| Crystal | Space group | Case | Method | Remark | Mean atomic volume [Å³/atom] | expt. |
|---|---|---|---|---|---|---|
| Ca4P2O | I4/mmm, tetragonal | (110) plane strained biaxially by +1.5% | rev-vdW-DF2 | - | 22.1 | - |
| SrPd2AsSb | I4mm, tetragonal | - | DFT-r2SCAN | - | 21.8 | - |
| cubic diamond (carbon) | - | (110) plane strained biaxially by +2% | DFT-r2SCAN | - | 5.9 | unstrained C (Fd-3m): volume 5.67 Å³/atom (293 K, diffraction) |
| ReSSe | R3m, rhombohedral | - | r2SCAN+D3(BJ) | doubtful | 18.8 | - |
| Pb2TiSnO6 | P4mm, tetragonal | - | DFT-r2SCAN | - | 13.1 | - |
| Li6SbBi | R-3m | +0.5% biaxial strain in the (0001) plane | PET-OMAD-S+D3(BJ) (machine-learned potential) | - | 16.4 | - |
| CuAlSiSe4 | Ama2 | - | PET-OMAD-S (machine-learned potential) | - | 22.5 | - |
| AgGaSeTe | Cm, monoclinic | - | PET-MAD-S 1.6 (machine-learned potential) | - | 23.3 | - |
| NiAgIn4 | I422, tetragonal | (001) plane strained biaxially by +1% | SevenNet-0 (machine-learned potential) | - | 21.3 | - |
| Pb2Ga2Te5 | P-3m1 | - | r2SCAN+rVV10 | - | 30.1 | - |
| ordered Cd0.5Hg0.5S0.5Te0.5 | R3m, rhombohedral | - | Stillinger-Weber (force field) | - | 29.1 | - |
| GaAl2BP4 | Pm, monoclinic | (001) plane strained biaxially by -1% | MACE-MPA-0 (machine-learned potential) | - | 18.3 | - |